Simulation summary

NaLi2Sb (Fm-3m), neutral Sb vacancy, 32-atom cell by hybrid DFT (HSE06) -> calculated E_gap (HOMO-LUMO) 0.000 eV, largest local spin magnetic moment μ_spin 0.015 μB
NaO2Br (P21/c), Cl substituting for Br, 25% Cl by hybrid DFT (HSE06) -> lattice constant a 4.492 Å, lattice parameter b 11.34 Å, c-axis lattice parameter 6.524 Å, average distance from the dopant site to its 2 nearest neighbors 1.557 Å, atomic volume change ΔΩ/Ω0 2.367 %
Ba4IrS6 (R-3c) by DFT-PBEsol -> ΔHf -1.63 eV atom⁻¹
YNb2Al4 (No. 139), neutral point defect Y_Al, calculated in a cell of 28 atoms by HISS (remark: doubtful: the average over energy may be far from the value at the Fermi level itself, and can even change the other way) -> electronic density of states near the Fermi level (within about 0.4 eV) 0.416 states/eV per atom
(11-20) CoAgAl2 surface (No. 164), thickness t = 8.5 Å by GAM -> magnetic moment 0.28 μB per atom
Ir2Rh7 (No. 162), point defect Pt_Ir, 1 of 6 replaced by hybrid DFT (HSE06) -> electronic density of states near the Fermi level (within about 0.4 eV) 0.913 states/eV per atom
ZrNbSi2As2 (No. 99), point defect W_Zr, 1 of 4 replaced by DFT (r2SCAN) -> substitution energy 2.01 eV
Y7Ga3N2 (No. 10), point defect Si_Ga (12-fold site), 1 of 6 replaced by hybrid DFT (HSE06) -> electronic density of states near the Fermi level (within about 0.4 eV) 0.343 states/eV per atom
Ca4LaSe5 (No. 139), neutral point defect V_Se (next to 2 Ca and 4 La), 30-atom host supercell, chemical potentials taken from the elemental phases by DFT (LDA) (remark: doubtful: it includes the strain energy of another functional's geometry) -> E_form 5.05 eV
(100) TiNbO4 surface (No. 51), thickness t = 7.8 Å by DFT (r2SCAN) -> surface energy per unit area 0.54 J/m^2
rock salt calcium telluride by DFT-PBEsol -> average volume per atom 31.3 A^3/atom; vs lab value: volume = 31.93 Å³/atom (diffraction)
IrCu2Al9 (No. 123), neutral point defect V_Al (site 3 of 4), calculated in a cell of 48 atoms by DFT (r2SCAN) -> electronic density of states near the Fermi level (within about 0.4 eV) 0.330 states/eV per atom
Mg2Pt3Si (No. 166), point defect Pb_Mg, 1 of 8 replaced by hybrid DFT (HSE06) (remark: doubtful: it includes the strain energy of another functional's geometry) -> substitution energy 2.13 eV
ScRu4Sn6 (I-42m) by r2SCAN+D3(BJ) -> average volume per atom 20.4 A^3/atom
SrCaCo4B4 (No. 22) by DFT (r2SCAN) -> volumetric mass density 5.464 g/cm3, nearest-neighbor distance averaged over all atoms 2.154 Å, lattice constant a 5.652 Å, lattice parameter b 8.754 Å, c-axis lattice parameter 9.992 Å, mean B–neighbor distance (4 nearest neighbors) 1.982 Å
Ta7W5 (Cmmm), Mo substituting for W (next to 7 Ta and 7 W), 1 in 10 by DFT (LDA) -> electronic density of states near the Fermi level (within about 0.4 eV) 0.821 states/eV per atom
TaAs2 (C2/m), (010) surface, 10.1 Å film by DFT (r2SCAN) -> surface energy per unit area 1.76 J/m^2
KAgSe (P4/nmm), (100) surface, 17.8 Å film by HSEsol -> calculated smallest direct gap 1.278 eV
Sn2S3 (tin sesquisulfide) (No. 148) by r2SCAN+rVV10 -> ΔHf -0.47 eV atom⁻¹; vs lab value: Sn2S3 (Pnma): formation enthalpy = -254.5 kJ/mol (powder, 298 K, Knudsen effusion mass loss)
(100) Sc4Bi2O surface (No. 139), thickness t = 10.7 Å by hybrid DFT (HSE06) (remark: doubtful: it includes the strain energy of another functional's geometry) -> surface energy per unit area 0.92 J/m^2
LuScS2Br2 (Pmm2), sheet, 1 layer by HISS -> electron band mass 1.15 m_e
ordered La4Ge2.5Sn0.5 (No. 82), point defect Si_Ge (site 1 of 2), 1 of 10 replaced by r2SCAN+SOC -> electronic density of states near the Fermi level (within about 0.4 eV) 0.401 states/eV per atom
W2MoCrC3N (No. 1) by PET-OMat-S (machine-learned potential) -> ΔHf -0.13 eV atom⁻¹
KCN (Pmmn) by DFT (r2SCAN) -> calculated width of the largest electronic gap close to EF 5.678 eV, calculated E_gap (HOMO-LUMO) 5.678 eV